PBEsol predicts that Y2PTe [R3m] has an electronic density of states near the Fermi level (within about 0.4 eV) of 0.423 states/eV per atom, a Voigt–Reuss–Hill shear modulus of 50.14 GPa, an aggregate Young's modulus Y (VRH) of 124.1 GPa, an elastic modulus C11 of 132.1 GPa, an elastic modulus C12 of 45.70 GPa and an elastic modulus C13 of 51.07 GPa.

PBEsol gives WPt4 [I4/m] an electronic density of states near the Fermi level (within about 0.4 eV) of 0.817 states/eV per atom.

LDA predicts that a neutral germanium vacancy (V(Ge)) (next to 2 Ge and 2 Sn) in SnGe3 [Cmcm] (32-atom supercell) has an electronic density of states near the Fermi level (within about 0.4 eV) of 0.223 states/eV per atom.

PBEsol+SOC gives D03 Fe3Ga an electronic density of states near the Fermi level (within about 0.4 eV) of 0.986 states/eV per atom, a highest spin magnetic moment among all atomic sites of 2.360 μB and a magnitude of the largest atomic orbital magnetic moment of 0.065 μB. As measured, it has an ordered moment of 2.5 μB (for Fe).

HSE06 predicts that strontium incorporated on the molybdenum sublattice (Sr(Mo)) in MoAl5 [C2/c] (1 in every 6 substituted) has an electronic density of states near the Fermi level (within about 0.4 eV) of 0.227 states/eV per atom.

HSE06 gives silver incorporated on the iridium sublattice (Ag(Ir)) (13-fold site) in HfIr5Al4 [P4/mmm] (1 in every 20 substituted) an electronic density of states near the Fermi level (within about 0.4 eV) of 0.146 states/eV per atom.

PBEsol predicts that TiAu2Ga [P4/mmm] has an electronic density of states near the Fermi level (within about 0.4 eV) of 0.691 states/eV per atom, an electron spin polarization in an energy window around EF of 0.57 % and a highest spin magnetic moment among all atomic sites of 0.586 μB.

r²SCAN+SOC gives a neutral Ti vacancy (site 1 of 3) in Hf2Ti3Nb3C4 [P3m1] (48-atom cell) an electronic density of states near the Fermi level (within about 0.4 eV) of 0.566 states/eV per atom.

r²SCAN+SOC gives a neutral antimony vacancy (V(Sb)) in PdSbF6 [Fm-3m] (32-atom supercell) an electronic density of states near the Fermi level (within about 0.4 eV) of 0.692 states/eV per atom.

AM05 predicts that a neutral indium vacancy (V(In)) in Hf3Fe2In [P4/mmm] (24-atom supercell) has an electronic density of states near the Fermi level (within about 0.4 eV) of 0.812 states/eV per atom.

PBEsol predicts that Nb4GeC2Sb [P-6m2] has an electronic density of states near the Fermi level (within about 0.4 eV) of 0.474 states/eV per atom.

PBEsol predicts that nickel incorporated on the aluminum sublattice (Ni(Al)) in NiAs-type aluminium arsenide [P63/mmc] (1 in every 18 substituted) has an electronic density of states near the Fermi level (within about 0.4 eV) of 0.269 states/eV per atom.

optB88-vdW predicts that lead incorporated on the titanium sublattice (Pb(Ti)) in β-Ti3Au [Pm-3n] (1 in every 24 substituted) has an electronic density of states near the Fermi level (within about 0.4 eV) of 1.150 states/eV per atom.

PBEsol gives PtZn7Ag [Fmm2] an electronic density of states near the Fermi level (within about 0.4 eV) of 0.245 states/eV per atom and an excess enthalpy over a mechanical mixture of I4/mmm PtZn8 and I4/mmm PtAg8 of -26.18 meV per atom.

r²SCAN gives La2PdPtGe2N2 [P-4m2] an electronic density of states near the Fermi level (within about 0.4 eV) of 0.360 states/eV per atom and an excess enthalpy over a mechanical mixture of P4/nmm LaPdGeN and P4/nmm LaPtGeN of -5.949 meV per atom.

r²SCAN gives a neutral palladium-on-zinc antisite (Pd(Zn)) in ZrPd6Zn [P4/mmm] (32-atom supercell) an electronic density of states near the Fermi level (within about 0.4 eV) of 0.628 states/eV per atom.